Calculated properties

β1-V₂H (+3% biaxial strain in (001), no Poisson relaxation) was studied in DFT-PBE, where its mean distance to the nearest neighbour equals 1.826 Å, its shortest distance from H to its first shell of neighbours equals 1.826 Å and its longest distance from H to its first shell of neighbours equals 1.826 Å.

TiAu3Al8 (C222) was studied in DFT-PBE, where its volume equals 18 Å³/atom.

Mg2GeO4 (P-3m1) was studied in MACE-MPA-0 (machine-learned potential) (remark: without LO-TO splitting), where its top optical phonon equals 735 cm-1. When Mg2GeO4 (Fd-3m) is measured, the highest zone-centre phonon is 777 cm⁻¹ (powder, Raman).

rhombohedral ordered Ba₀.₅Sr₀.₅ZrO₃ (R3m, no. 160) (+0.75% isotropic strain within the (0001) plane) was studied in MACE-MPA-0 (machine-learned potential), where its volume equals 15 Å³/atom.

rhombohedral ordered Hg₀.₅Zn₀.₅Se₀.₅Te₀.₅ (R3m, no. 160) (-3% strain applied along the [0001] axis) was studied in DFT-PBE, where its lowest optical phonon at the zone centre (negative if imaginary) equals 28.76 cm⁻¹.

tetragonal Sr₂MgWO₆ was studied in PET-OMAD-S (machine-learned potential), where its volume equals 12 Å³/atom.

Within DFT-PBEsol, trigonal CuAlTe₂ (P3m1, no. 156) (-1% isotropic strain within the (0001) plane) is found to have a volume of 27 Å³/atom.

Within MACE-MPA-0 (machine-learned potential), MgSiN2 (R-3m) is found to have an energy of formation of -0.9 eV/atom.

Within DFT-PBE, CoNiSn2 (Pmm2) is found to have a lattice constant a of 3.421 Å, a lattice constant b of 3.703 Å, a lattice constant c of 5.294 Å, a density of 8.791 g/cm³ and a mean distance to the nearest neighbour of 2.554 Å.

orthorhombic SnSb (Pmna, no. 53) (-2% isotropic strain within the (001) plane) was studied in SevenNet-l3i5 (machine-learned potential), where its energy relative to the unstrained cell equals 5.737 meV/atom and its mean in-plane stress, positive in tension equals -1.646 GPa.

alpha-quartz SiO₂ (-2% strain applied along the [0001] axis) was studied in PBE0@PBE, where its calculated smallest direct gap equals 8.783 eV. When unstrained SiO2 (P42/mnm) is measured, the optical gap is 8.75 eV (single crystal, 290 K, optical absorption threshold).

rhombohedral ordered FeTe₀.₅Se₀.₅ (R3̄m, no. 166) was studied in DFT-PBEsol (remark: doubtful), where its energy of formation equals 0.2 eV/atom.

Within SevenNet-0 (machine-learned potential), orthorhombic FeCoF₄ (Cmmm, no. 65) (-2.4% strain applied along the [010] axis) is found to have a lowest optical phonon at the zone centre (negative if imaginary) of 52.10 cm⁻¹.

Within DFT-PBEsol, Ba2SrTi3O9 (Cmmm) (+2.4% uniaxial strain along [100], other dimensions held) is found to have a mean electron mass of 0.57 m_e.

Within DFT-PBE, orthorhombic Cu₂NiSn (Amm2, no. 38) (+2% biaxial strain in (001), no Poisson relaxation) is found to have a density of states within about 0.2 eV of the Fermi level of 0.448 states/eV per atom.

monoclinic YGaAl₂N₄ (Pm, no. 6) (cell parameters taken from InGaAl₂N₄) was studied in DFT-r2SCAN, where its calculated band gap equals 2.7 eV.

Within DFT-PBE, tetragonal Fe₂CuSb (I4̄2m, no. 121) is found to have a largest spin moment on one atom of 2.450 μB.

Fe2Tl (Cmmm) was studied in DFT-r2SCAN (remark: not the ground state; doubtful: it includes the strain energy of another functional's geometry), where its energy of formation equals 0.6 eV/atom.

A freestanding sheet of In₆Se₅S (+2.4% equibiaxial in-plane strain) was studied in DFT-PBEsol, where its calculated band gap equals 1.3 eV.

trigonal Li₃Ag₃PAs (P3m1, no. 156) (+0.5% strain applied along the [0001] axis) was studied in DFT-PBEsol, where its lattice constant a equals 4.384 Å, its lattice constant c equals 7.855 Å, its density equals 5.719 g/cm³, its mean distance to the nearest neighbour equals 2.575 Å, its shortest distance from Ag to its first shell of neighbours equals 2.534 Å and its longest distance from Ag to its first shell of neighbours equals 2.949 Å.

rhombohedral ScInGa₂O₆ (R3, no. 146) was studied in SevenNet-l3i5+D3(BJ) (machine-learned potential) (remark: without LO-TO splitting), where its top optical phonon equals 625 cm-1.

Within DFT-r2SCAN, orthorhombic Ag₃SBr (Fmm2, no. 42) is found to have an energy of formation of -0.3 eV/atom.

Pb3SnTi2O9 (Cm) (-0.5% uniaxial strain along [010]) was studied in DFT (LDA) (remark: doubtful: the cell may not be fully relaxed), where its hole mass (harmonic mean over directions) equals 0.576 m_e, its energy relative to the unstrained cell equals 0.232 meV/atom and its uniaxial stress, positive in tension equals -1.171 GPa.

tetragonal BaMn₂Sb₂ (I4/mmm, no. 139) (+1.2% strain applied along the [110] axis) was studied in DFT-PBEsol (remark: not the ground state), where its volume equals 25 Å³/atom.